crystal  symmetry  case  functional  remark  result  measured
CdZnTe$_2$  P3m1  (11-20) surface plane, 11.0-Å-thick slab  r2SCAN meta-GGA  -  theoretical energy gap 2.1 eV  -
VCoCu  Imm2  (010) surface, 7.0 Å film  r²SCAN+rVV10  -  vacuum work function 4.6 eV  -
α-dialuminum trisulfide  -  neutral O interstitial, calculated in a cell of 30 atoms  GGA-PBE  -  theoretical max. energy gap near E$_F$ 2.925 eV; theoretical electronic gap between occupied and empty levels 2.925 eV  undoped Al2S3 (α, P61): band gap = 4.1 eV (300 K)
Cd$_3$S$_2$Se  P3m1  substitutional Cl on the Se site (site 2 of 2), 25% Cl substitution  GGA-PBEsol  -  unit cell dimension a 4.184 Å; unit-cell parameter c 20.73 Å; average distance from the dopant site to its 4 nearest neighbors 2.754 Å; volume change per atom 1.089 %  -
VNbO$_4$  I4$_1$md  -  GGA-PBEsol  -  V/N 11 Å^3/atom  -
chromium oxide bromide  Pmmn  sheet, 1L  rev-vdW-DF2  -  EA 4.9 eV  -
LiGaGe  P63mc  -  DFT-LDA  doubtful: it includes the strain energy of another functional's geometry  E$_{form}$ -0.3 eV/atom  -
LaNi$_2$Ge$_2$  I4/mmm  (100) surface plane, 8.3-Å-thick slab  GGA-PBEsol  doubtful  density of electronic states g(E) within roughly 0.2 eV on either side of the Fermi level 0.679 states/eV per atom  -
TiBrCl  P4/nmm  -  PET-OMat-S+D3(BJ) (machine-learned potential)  -  V/N 22 Å^3/atom  -
WSSe  P-3m1  sheet, 1L  r2SCAN meta-GGA  doubtful  ionization energy 5.9 eV  -
CdI2-type MgBr2  P-3m1  -  GGA-PBE  -  theoretical energy gap 4.4 eV  band gap = 8.2 eV
FeCo2Ni2  C2/m  (100) surface, 3.5 Å film  MEAM (force field)  -  surface energy σ 2.1 J m-2  -
WMoO$_6$  P4/nmm  neutral antisite W on the Mo sublattice, calculated in a cell of 32 atoms  GGA-PBEsol  -  mean outward relaxation of the nearest neighbours around the defect 0.006 Å; maximum displacement of a host atom from its unrelaxed position 0.013 Å  -
Ir2GeSi  P21  -  GGA-PBE  without LO-TO splitting  highest optical phonon frequency at Γ 306 cm-1  -
metallic silver  -  (0001) film, around 7 Å in thickness  RPBE  -  vacuum work function 4.3 eV  -
Pb$_3$Sn  P6$_3$/mmc  (0001) surface plane, 11.3-Å-thick slab  GGA-PBE  -  vacuum work function 3.9 eV  -
Ta$_2$AsP  P-6m2  -  GGA-PBEsol  -  density of electronic states g(E) within roughly 0.4 eV on either side of the Fermi level 0.178 states/eV per atom  -
silver subfluoride (Ag$_2$F)  P-3m1  substitutional C on the F site, 25% C substitution  DFT-LDA  doubtful  density of electronic states g(E) within roughly 0.4 eV on either side of the Fermi level 0.385 states/eV per atom  -
MnP-type platinum monosilicide  -  -  GGA-PBE  doubtful: it includes the strain energy of another functional's geometry  E$_{form}$ -0.7 eV/atom  formation enthalpy = -120 kJ/mol (298.15 K)
Cd$_4$Mg$_2$S$_3$Se$_3$  P-3m1  neutral Mg vacancy defect, calculated in a cell of 36 atoms  GGA-PBE  -  density of electronic states g(E) within roughly 0.4 eV on either side of the Fermi level 0.285 states/eV per atom  -
baddeleyite (zirconium(IV) oxide)  -  substitutional Nb on the Zr site, 12.5% Nb substitution  GGA-PBE  -  unit cell dimension a 5.174 Å; lattice parameter b 5.222 Å; unit-cell parameter c 5.377 Å; average distance from the dopant site to its 7 nearest neighbors 2.139 Å; volume change per atom -0.846 %  -
GeSi$_2$N$_4$  P2$_1$/m  (010) surface plane, 5.9-Å-thick slab  HSE06@PBE  -  ionization energy 7.0 eV  -
MnHgSeTe  P3m1  -  SevenNet-0 (machine-learned potential)  not the ground state  V/N 32 Å^3/atom  -
andalusite (Al$_2$SiO$_5$)  -  substitutional Sn on the Al site (5-fold site), 1/8 substitution  DFT-LDA  doubtful: it includes the strain energy of another functional's geometry  substitution energy 6.8 eV  -
HfSnSe$_4$  P-3m1  -  PBE+D3(BJ)  -  unit cell dimension a 3.777 Å; unit-cell parameter c 12.16 Å  -
zincblende zinc monosulfide  F-43m  (110) surface plane, 7.7-Å-thick slab  HSE06@PBE  -  theoretical energy gap 3.5 eV  bulk ZnS (β, F-43m): band gap = 3.6 eV (0 K)
CsCl-type ScAl  -  substitutional Ni on the Sc site, 1/16 substitution  GGA-PBEsol  -  substitution energy 0.5 eV  -
Cs4NaLi3Si2O8  P1  -  MACE-MPA-0 (machine-learned potential)  -  Voigt–Reuss–Hill shear modulus 15.59 GPa; Hill Young's modulus E$_H$ 40.59 GPa; largest normal-mode wavenumber at the simulation cell's Brillouin-zone center 909.7 cm-1; mixing energy relative to Cs$_2$Li$_2$SiO$_4$ and Cs$_2$Na$_2$SiO$_4$ in the P-1 structure 14.85 meV/atom; isotropic Poisson ratio (VRH) 0.302; v$_L$ (polycrystal) 3.706 km s⁻¹  -
CSi$_2$  Imma  (110) surface plane, 3.8-Å-thick slab  GGA-PBE  -  density of electronic states g(E) within roughly 0.2 eV on either side of the Fermi level 0.459 states/eV per atom  -
SnPt$_3$S$_8$  P-3m1  sheet, 1L  PBE+D3(BJ)  -  EA 4.8 eV  -
diamond cubic elemental silicon  -  (111) surface plane, film thickness: 15.7 Å, termination: H  HSE06@PBE  -  EA 3.6 eV  -
CsMoFeP$_2$  I-4m2  -  GGA-PBE  -  theoretical energy gap 0.0 eV  -